DFT results

Calculations on the (001) surface of TaMoSe (space group P4/nmm) with rev-vdW-DF2 yield a workfunction of 4.00 eV. Calculations on Ta₁₀TiFeCa₈Tl₄O₃₉ (space group #1) with r2SCAN meta-GGA (remark: the magnetic order is undecided) yield a max. atomic moment of 2.93 Bohr magnetons, a magnetisation μ0M of 0.05 T and an energy of the lowest non-ferromagnetic order relative to the ferromagnetic state of 0.0 meV per magnetic atom. With r2SCAN meta-GGA, we obtain for the (310) surface of Mo3Ru (space group Pm-3n) a workfunction of 4.39 eV. With r2SCAN meta-GGA, we obtain for FeAlGe (space group I4mm) a formation energy from the elements of -0.04 eV atom⁻¹. Calculations on BaBAsO₅ (space group #152) with an estimate of Ce³⁺'s light (r²SCAN+U ΔSCF and a learned potential's force constants) yield an estimated Stokes shift of the Ce³⁺ emission of 0.41 eV and a predicted full width at half maximum of each of the two Ce³⁺ emission sub-bands at 300 K of 252 meV. Calculations on TaAcO₄ (space group #13) with HSE06 hybrid DFT yield a calculated lowest direct bandgap of 5.77 eV. With r2SCAN meta-GGA, we obtain for Sn₄Cu₄Ti₃ (space group #121) a formation energy from the elements of -0.16 eV atom⁻¹. Calculations on Ga₅ZnNi₆ (space group #164) with r2SCAN meta-GGA yield a volume of 11.9 Å³ per atom. Calculations on the (110) surface of Ag2CuTaTe4 (space group P-42m) with r2SCAN meta-GGA yield a γ_surf of 0.41 J/m^2. Calculations on Zr₇Se₂S₁₂ (space group #147) with r²SCAN+rVV10, with faces that a learned potential relaxed and DFT didn't yield a 5 nm particle formation energy from slabs optimized with a machine learning potential rather than DFT of -1.627 eV atom⁻¹. With the study of adsorption in HSE06+D4 (starting from r²SCAN's structures), we obtain for titania(110) (space group #12) an energy of adsorption of H₂O from the D4-corrected HSE06 hybrid functional of -0.84 eV, an energy of adsorption of NH₃ from the D4-corrected HSE06 hybrid functional of -1.19 eV and a HSE06+D4 adsorption energy difference (H₂O minus NH₃) of 0.35 eV. Calculations on W2SiB2 (space group Pmmn) with r2SCAN meta-GGA yield a volume of 10.7 Å³ per atom. With r2SCAN meta-GGA, we obtain for AgLiB₂S₄ (space group #82) a rigidity modulus of 38 GPa and a Young's modulus E of 100 GPa. With r2SCAN meta-GGA, we obtain for half-Heusler PdDySb a volume of 23.5 Å³ per atom. With HSE06+D3, we obtain for W₂KO₄F₅ (space group #121) a formation energy from the elements of -2.48 eV atom⁻¹. With r2SCAN meta-GGA, we obtain for SnGaI₄ (space group #12) a magnetization M of 0.00 μB per atom. Calculations on TeSe₅ (space group #5) with r²SCAN+rVV10 yield a magnetization M of 0.00 μB per atom. Calculations on Pd₄Y₃(14-50) (space group #148) with r2SCAN meta-GGA yield a γ_surf of 1.18 J/m^2. With DFT (PBEsol), we obtain for Al₆Be₂Ru₃Sc(20-21) (space group #191) a workfunction of 4.46 eV. With r2SCAN meta-GGA, we obtain for CeY2Nb3O12 (space group C2/c) a volume of 12.7 Å³ per atom. Calculations on Ga₈Pd₃Tb₃ (space group #44) with r2SCAN meta-GGA yield a rigidity modulus of 40 GPa and a Young's modulus E of 107 GPa. With r²SCAN+rVV10, we obtain for BiTiZr (space group #139) a volume of 21.8 Å³ per atom. With r2SCAN meta-GGA, we obtain for Ac₂PS (space group #166) a rigidity modulus of 41 GPa and a Young's modulus E of 104 GPa. With the study of a defect in DD-RSH-CAM (with r²SCAN+rVV10's lattice and size correction), we obtain for interstitial H in Tl3PO4 (space group P63) a DD-RSH-CAM donor level of Hi below the conduction band minimum of 0.64 eV, an acceptor charge transition level (CTL) of the defect above EV in DD-RSH-CAM of 3.21 eV, a deepest defect level from the nearest band edge (DD-RSH-CAM) of 0.64 eV and a DD-RSH-CAM defect formation energy of the +1 hydrogen interstitial at the valence band edge (relative to gaseous H₂) of -1.44 eV.